Simulation summary

formula, symmetry, system, functional, remark, atomic volume [Å³/atom], measured
PbSSeZn, R3m, -, DFT-r2SCAN, -, 27.8, -
FePtRh, P4/nmm, -, MACE-MPA-0 (machine-learned potential), -, 14.2, -
Ag5Sc4Zr, P4/mmm, -, BEEF-vdW, -, 20.7, -
CsGa5S8, C2/m, -, DFT-PBEsol, -, 21.6, -
ReSSe5W2, Cm, -, rev-vdW-DF2, -, 19.9, -
hexagonal CsF3Ni, P63/mmc, ferromagnetic (0001) planes stacked antiferromagnetically, r²SCAN+rVV10, -, 16.9, CsF3Ni (P63/mmc): volume = 17.60 Å³/atom (diffraction)
r-BN, -, P = 4.5 GPa, BEEF-vdW, -, 8.4, BN (F-43m) at ambient pressure: volume = 5.91 Å³/atom (diffraction)
InLa2Pt4Si3, P-4m2, +1% isotropic strain within the (001) plane, DFT-PBEsol, -, 19.1, -
CoF6Hf, R-3, -, PET-OMat-S (machine-learned potential), -, 16.5, -
Hf3O2Zr, C2/m, -, SevenNet-0 (machine-learned potential), -, 15.8, -
stannite Cu2SiTe4Zn, -, +2.4% isotropic strain within the (001) plane, DFT-HSE06, -, 27.4, -
CaMoO4, I41/a, P = 16 GPa, DFT (LDA), -, 10.8, CaMoO4 (I41/a) at ambient pressure: volume = 12.98 Å³/atom (diffraction)
BaCaO6Ti2, Pmm2, +2.4% isotropic strain within the (100) plane, rigid-ion Morse (force field), doubtful, 12.4, -
Fe2Ga5InLu8, I4/mmm, -, PET-OMat-S (machine-learned potential), -, 20.8, -
C20H10N4S2, P-1, -, rVV10, -, 11.0, -
Br4Ge, I-42m, P = 3 GPa, r²SCAN+D3(BJ), -, 28.1, "Br4Ge (P21/c) at ambient pressure: volume = 34.68 Å³/atom (93 K, diffraction)"
D019 Ni3Sn, -, -, MACE-MPA-0 (machine-learned potential), -, 12.9, volume = 12.89 Å³/atom (diffraction)
C18H12AgS12, P-1, -, rVV10, -, 12.9, -
B2CaSe4, Cccm, -, MACE-MPA-0 (machine-learned potential), -, 22.0, -
GePbPt2Sr, P4/nmm, -, PET-OMAD-S (machine-learned potential), -, 21.7, -
C10H10AuN2S8, P-1, -, rev-vdW-DF2, -, 13.2, "volume = 13.30 Å³/atom (150 K, diffraction)"
CdGeLi2Se2Te2, Aem2, -, DFT-r2SCAN, -, 28.2, -
SSe8TeTi5, P3m1, -, r²SCAN+D3(BJ), -, 22.0, -
Ga4Se3Te, P63mc, +0.5% [1-100] uniaxial strain, rev-vdW-DF2, -, 26.4, -